compound & symmetry & case & experimental value & theory & remark & result \\
\hline
K4BaSnSe2Te2 & Pm & - & - & r²SCAN & doubtful & directionally averaged hole effective mass (harmonic mean) 1.349 m0 \\
B1 CsF & - & - & refractive index = 1.477 (cubic, single crystal, at 589 nm, 298 K) & G0W0+BSE & - & real part of the complex refractive index at 589 nm with excitonic effects 1.590 \\
SrZnO2 & Pnma & - & SrZnO2 (Pnma): band gap = 3.95 eV (nanostructure, optical absorption edge) & vdW-DF-cx & - & theoretical energy gap 2.2 eV \\
ScGa2Al2N5 & R3m & - & - & r²SCAN & - & lowest zone-center optical phonon frequency (negative if imaginary) 65.41 cm^-1 \\
Ga$_{4}$PAsSb$_{2}$ & Pmm2 & +1.5% uniaxial strain parallel to [010] & - & vdW-DF3-opt2 & - & E(ε) − E(0) 1.319 meV/atom; σ (uniaxial, tension positive) 1.230 GPa \\
RbKAu$_{2}$Se$_{2}$ & P-3m1 & - & - & PET-OMat-S+D3(BJ) (machine-learned potential) & - & elastic stiffness coefficient c$_{44}$ 14.60 GPa; Hill-averaged Poisson ratio 0.280; v$_{L}$ (polycrystal) 3.113 km/s; transverse sound velocity v$_{t}$ of the polycrystalline aggregate 1.721 km/s; θ$_{D}$ from elastic constants 188.2 K \\
BaGe$_{2}$ & P-3m1 & - & BaGe2 (I41/amd): volume = 27.76 Å³/atom (diffraction) & PBEsol & - & cell volume per atom 27 Å³ per atom \\
SrZnPd$_{2}$Ga & I-4m2 & - & - & PET-OMAD-S (machine-learned potential) & without LO-TO splitting & ω$_{max}$(Γ) 194 cm^-1 \\
TaGaSCl4 & C2 & - & - & rVV10 & - & compression modulus 19 GPa \\
InGa$_{2}$P$_{3}$ & P3m1 & - & - & DD-PBE0 & - & theoretical energy gap 1.5 eV \\
CaMgBiCl & R-3m & - & - & GW (G0W0@HSE06) & - & theoretical energy gap 2.3 eV \\
Zn$_{4}$STe$_{3}$ & Amm2 & - & - & PET-OMat-S (machine-learned potential) & - & cell volume per atom 27 Å³ per atom \\